With r²SCAN, we obtain for MgZnSe₂ (magnesium zinc selenide) [R3m] (at 3 GPa) an average lattice thermal conductivity at 300 K of 14.06 W/(m·K), a κ_L (⊥ c, 300 K) of 14.60 W/(m·K), a lattice thermal conductivity κ_L along c at 300 K of 12.96 W/(m·K) and an average κ_L at 300 K (isotopically pure) of 14.84 W/(m·K).
Calculations on Hf₃Nb₃Pd₂ intermetallic [Immm] with SevenNet-l3i5 (machine-learned potential) (remark: doubtful: the cell and its end members may not have kept one structure) yield a ΔH_mix relative to Nb₃Pd (Cmmm) and Hf₃Pd (Cmmm) of -13.68 meV atom⁻¹.
With WC, we obtain for Ta₂WMoC₄ (tantalum tungsten molybdenum carbide) [Pmm2] (remark: doubtful: it includes the strain energy of another functional's geometry) a ΔE_f of -0.23 eV/atom.
With HSE, we obtain for Zn₃Ba₃AsP₂H₃ [R3] a theoretical E_gap of 2.07 eV.
Calculations on delafossite AlAgO₂ [R3̄m] (-2.25% uniaxial strain along [1-100]) with PET-OMAD-S (machine-learned potential) yield a volume per atom of 10.8 Å^3/atom. Measurements on unstrained AlAgO2 (P63/mmc) find a volume of 11.09 Å³/atom (diffraction).
With r2SCAN+D3(BJ)-ATM, we obtain for AgZn2I5 [P1] (at 3 GPa) a volume per atom of 31.2 Å^3/atom.
Calculations on Pd₃Au intermetallic [Cmmm] with HSE yield a volume per atom of 15.6 Å^3/atom.
With GGA-PBEsol, we obtain for SrPbF₄ (strontium lead fluoride) [R3̄m] a lowest zone-center optical phonon frequency (negative if imaginary) of 67.34 1/cm, an average high-frequency dielectric constant of 2.835, an average lattice thermal conductivity at 300 K of 2.474 W/(m·K), a κ_L (⊥ c, 300 K) of 2.600 W/(m·K), a lattice thermal conductivity κ_L along c at 300 K of 2.223 W/(m·K) and an average κ_L at 300 K (isotopically pure) of 2.475 W/(m·K).
With GGA-PBEsol, we obtain for Ba4TeSe3 [R-3m] a ΔE_f of -2.00 eV/atom.
Calculations on Cs2LiRhCl6 [P-3m1] with optB88-vdW yield a K_0 of 19 GPa.
Calculations on AlCuSSe [Cc] with rSCAN (remark: doubtful: it includes the strain energy of another functional's geometry) yield a ΔE_f of -0.88 eV/atom.
With r²SCAN, we obtain for Zr2Te [P-3m1] a crystal density of 6.927 g cm⁻³, a mean NN distance of 2.961 angstrom, a lattice parameter along the a axis of 3.647 angstrom, a unit-cell edge length c of 6.454 angstrom and an average distance from the Te site to its 6 nearest neighbors of 2.961 angstrom.
With r²SCAN, we obtain for Pd₂In intermetallic [R3m] an ab-plane electron-phonon resistivity at 300 K of 9.264 μΩ·cm, a ρ_c (phonon-limited, 300 K) of 10.83 μΩ·cm, a λ_e-ph of 0.311 and an electron mean free path at 300 K of 12.07 nm.
Calculations on BaYCuSe3 [Cmcm] (-1% biaxial strain in the (001) plane) with PET-MAD-S 1.6 (machine-learned potential) yield a volume per atom of 25.6 Å^3/atom.
With HSE, we obtain for YTi2AlC [P4/mmm] an average DOS within approximately ±0.4 eV of the Fermi level of 0.540 states/eV per atom.
Calculations on Sr₈RuRh₃ intermetallic [Pm3̄m] with PBEsol+DMFT yield a largest screened d-shell local moment in the paramagnetic phase of 0.151 Bohr magnetons, a maximum instantaneous local moment of a d shell of 1.217 Bohr magnetons and a m*/m_band of 1.050.